Formula  Symmetry  System  Method  Remark  Result  experiment
cubic WCrFeAl  #216  germanium dopant on an aluminum site (GeAl), substitution level 1/8  r2SCAN  doubtful: the run may have ended in a false, metastable or unconverged electronic or spin state  total spin moment per cell 33.88 μ_B  -
monoclinic BeZnTe2(010) surface  #8  8.2 Å thick film  HISS  -  electron affinity (EA) 3.0 eV  -
rhombohedral Al5B2P2As5  #160  -  TPSS  -  theoretical widest band gap in the vicinity of the Fermi level 0.507 eV; theoretical gap between the highest occupied and lowest unoccupied levels 0.507 eV  -
Al2SSe2  I41md  Sb substituting for S, 1 in 6  r2SCAN  -  unit-cell edge length a 7.035 Å; c lattice constant 11.15 Å; average bond length at the dopant site (2 nearest neighbors) 2.626 Å; change in average atomic volume 0.784 %  -
tetragonal ScPdAg(100) surface  #107  8.5 Å thick film  HSE06  -  work function φ 3.7 eV  -
orthorhombic CuInS2(100) surface  #62  6.4 Å thick film  SOGGA  -  electron affinity (EA) 4.4 eV  CuInS2 (chalcopyrite, I-42d): electron affinity = 4.04 eV
orthorhombic HfTiV2O8(010) surface  #65  9.9 Å thick film  r2SCAN  -  work function φ 5.3 eV  -
orthorhombic ZrCoSi(100) surface  #62  9.6 Å thick film  PBEsol  -  density of electronic states g(E) within roughly 0.2 eV on either side of the Fermi level 0.718 states/eV per atom  -
tetragonal perovskite SrZrO3  -  -  r2SCAN  -  atomic volume 14 Å^3/atom  SrZrO3 (Pnma): volume = 13.79 Å³/atom (diffraction)
Ca3Pt2Au  Cmmm  (100) surface, 9.8 Å film  optPBE-vdW  -  density of electronic states g(E) within roughly 0.2 eV on either side of the Fermi level 0.320 states/eV per atom  -
cubic HfIrCu4  #216  neutral copper monovacancy (VCu), relative to the pure elements, supercell of 24 atoms  HSE06  doubtful: it includes the strain energy of another functional's geometry  E_f 0.8 eV  -
tetragonal Be2SeTe  #122  -  PBEsol  -  elastic constant C13 46.62 GPa; elastic constant C33 113.8 GPa; elastic constant C44 58.35 GPa; ν (Hill average) 0.223; polycrystalline longitudinal elastic wave velocity vl 5.216 km/s; transverse acoustic velocity vT in polycrystalline form 3.113 km/s  -
trigonal Sn3GeSSe7  #156  -  rMS-RPBEl  -  theoretical widest band gap in the vicinity of the Fermi level 0.372 eV; theoretical gap between the highest occupied and lowest unoccupied levels 0.372 eV  -
cubic ScAgZnAl(110) surface  #216  6.8 Å thick film  PBEsol  -  work function φ 4.2 eV  -
V2MoS6  C2/m  sheet, 1 layer  vdW-DF2  doubtful: it includes the strain energy of another functional's geometry  heat of formation -0.8 eV per atom  -
triclinic La4InCl5  #2  neutral lanthanum monovacancy (VLa) (next to 4 Cl and 2 In), relative to the pure elements, supercell of 30 atoms  r2SCAN  -  E_f 1.3 eV  -